- trigonal Sc2InGaO6 (space group P-3m1): SG4 (remark: without LO-TO splitting) highest optical phonon frequency at Γ 650 cm-1
- rhombohedral tin(IV) sulfide (space group R-3m), -0.8% biaxial strain in the (0001) plane: PET-MAD-S 1.6+D3(BJ) (machine-learned potential) (remark: without LO-TO splitting) highest optical phonon frequency at Γ 376 cm-1; vs experiment: unstrained SnS2 (P-3m1): highest zone-centre phonon = 339 cm⁻¹ (single crystal, room-temperature far-infrared reflectivity)
- monoclinic PtMnTe4 (space group P2/m): rVV10 (remark: not the ground state; without LO-TO splitting) highest optical phonon frequency at Γ 207 cm-1
- orthorhombic Ti3Ir2ZnGaAl2 (space group Amm2): PBEsol (remark: without LO-TO splitting) highest optical phonon frequency at Γ 353 cm-1
- orthorhombic CdBeSSe (space group Pmn21), +2.4% biaxial strain in the (001) plane: PBEsol (remark: without LO-TO splitting) highest optical phonon frequency at Γ 541 cm-1
- Rh2O3(II)-type gallia, -0.5% biaxial strain in the (010) plane: PBEsol (remark: without LO-TO splitting) highest optical phonon frequency at Γ 716 cm-1; vs experiment: unstrained Ga2O3 (monoclinic beta, C2/m): highest zone-centre phonon = 766.7 cm⁻¹ (single crystal, 300 K, Raman scattering)
- tetragonal Rb2ZnCl2Br2 (space group I4/mmm): PBEsol (remark: without LO-TO splitting) highest optical phonon frequency at Γ 196 cm-1
- orthorhombic Ga3AlP2Sb2 (space group Cmm2), +1.5% uniaxial strain along [001]: HSE06 (remark: without LO-TO splitting) highest optical phonon frequency at Γ 389 cm-1
- monoclinic Mg2BN2Br (space group C2/c): PBEsol (remark: without LO-TO splitting) highest optical phonon frequency at Γ 1731 cm-1
- trigonal Pt2Se3Te (space group P3m1), at 1 GPa: r2SCAN+D3(BJ) (remark: without LO-TO splitting) highest optical phonon frequency at Γ 222 cm-1
- GaIn3As4 (space group P-3m1): r2SCAN (remark: without LO-TO splitting) highest optical phonon frequency at Γ 151 cm-1
- cinnabar-type mercury oxide, +4.5% biaxial strain in the (11-20) plane, other dimensions held: BLYP+D3 (remark: without LO-TO splitting) highest optical phonon frequency at Γ 514 cm-1
- tetragonal Ba2SH2 (space group I4/mmm): N12 (remark: without LO-TO splitting) highest optical phonon frequency at Γ 888 cm-1
- orthorhombic BaSrPt2Ge6 (space group Amm2), -1.5% uniaxial strain along [001], other dimensions held: PBEsol (remark: without LO-TO splitting) highest optical phonon frequency at Γ 243 cm-1
- rhombohedral MgCdSe2 (space group R3m): MACE-MPA-0 (machine-learned potential) (remark: without LO-TO splitting) highest optical phonon frequency at Γ 266 cm-1
- Y6C3Se2S (space group C2/m): r2SCAN (remark: without LO-TO splitting) highest optical phonon frequency at Γ 462 cm-1
- CaAl2Te4 (space group P4/nbm), +1% biaxial strain in the (001) plane: r2SCAN (remark: without LO-TO splitting) highest optical phonon frequency at Γ 370 cm-1
- SiC (space group P3m1), +3% uniaxial strain along [11-20]: non-SCC DFTB (tight binding) (remark: without LO-TO splitting) highest optical phonon frequency at Γ 795 cm-1; vs experiment: unstrained SiC (3-layer polytype, F-43m): highest zone-centre phonon = 795 cm⁻¹ (Raman)
- trigonal SnGe (space group P3m1), at 4.5 GPa: GFN1-xTB (tight binding) (remark: without LO-TO splitting) highest optical phonon frequency at Γ 265 cm-1
- zinc-blende CdS (space group F-43m): PBEsol (remark: without LO-TO splitting) highest optical phonon frequency at Γ 233 cm-1; vs experiment: CdS (F-43m): highest zone-centre phonon = 246 cm⁻¹ (film, 4.1 nm, 100 K, in situ resonant Raman)
- Pt2Mo-type VNi2 (space group Immm), -0.8% biaxial strain in the (010) plane: MACE-MPA-0 (machine-learned potential) (remark: without LO-TO splitting) highest optical phonon frequency at Γ 246 cm-1
- HfZr2NbN4 (space group P3m1): PET-OMat-S (machine-learned potential) (remark: without LO-TO splitting) highest optical phonon frequency at Γ 635 cm-1
- monoclinic Ca2HfNbSb4 (space group P2/m): r2SCAN (remark: without LO-TO splitting) highest optical phonon frequency at Γ 207 cm-1
- rhombohedral K5CuSbAs (space group R3m): PBEsol (remark: without LO-TO splitting) highest optical phonon frequency at Γ 268 cm-1
- CaTi2Ir2 (space group I4/mmm): PET-OMat-S (machine-learned potential) (remark: without LO-TO splitting) highest optical phonon frequency at Γ 290 cm-1
- tetragonal lithium orthoniobate (space group I4/mmm): r2SCAN (remark: without LO-TO splitting) highest optical phonon frequency at Γ 697 cm-1
- HfZrCN (space group I41md): PET-MAD-S 1.6 (machine-learned potential) (remark: without LO-TO splitting) highest optical phonon frequency at Γ 573 cm-1
- monoclinic TeSe2 (space group C2/m): r2SCAN+D3(BJ) (remark: without LO-TO splitting) highest optical phonon frequency at Γ 225 cm-1
- full-Heusler FeCo2Ga, +0.75% uniaxial strain along [111]: CHGNet 0.3.0 (machine-learned potential) (remark: without LO-TO splitting) highest optical phonon frequency at Γ 152 cm-1
- TaTiVSi6 (space group Fmm2): PBEsol (remark: without LO-TO splitting) highest optical phonon frequency at Γ 368 cm-1
- tetragonal W3TiSi8 (space group P4/mmm): PET-OMAD-S (machine-learned potential) (remark: without LO-TO splitting) highest optical phonon frequency at Γ 420 cm-1
- rhombohedral Na2LiRhCl6 (space group R3): r2SCAN (remark: without LO-TO splitting) highest optical phonon frequency at Γ 323 cm-1